Calculated properties

compound, symmetry, system, method, remark, calculated band gap [eV], experimental value
GaAl2P3, C222, -3% biaxial strain parallel to (010), DFT (LDA), -, 1.2, -
MnFePd6, Fm-3m, at the lattice parameters of MnFeNi6, AM05, -, 0.0, -
SnSi2C3, P3m1, at the lattice parameters of GeSi2C3, DFT-PBE, -, 0.6, -
PbHgSeTe, R3m, P = 1.5 GPa, DFT-PBEsol, -, 0.0, -
epsilon-FeSi, P213, -, DFT-HSE06, "doubtful: the step to a band edge, which was taken from another method's bands, may not hold here", 1.4, band gap = 0.05 eV (B20 (ε))
MgZnO2, Pmc21, uniaxial strain ∥ [100]: +2%, DFT-HSE06, -, 3.8, "MgZnO2 (alloy, P63mc): band gap = 4.5 eV (film)"
AsSbSe2Te, P2/m, -, PBE+D3(BJ), doubtful: the gap is so narrow that the bands may be crossed or inverted, 0.0, -
BaTiO3, Pm, -, GW (G0W0@PBE), -, 3.3, "BaTiO3 (tetragonal, P4mm): band gap = 3.2 eV (approximate)"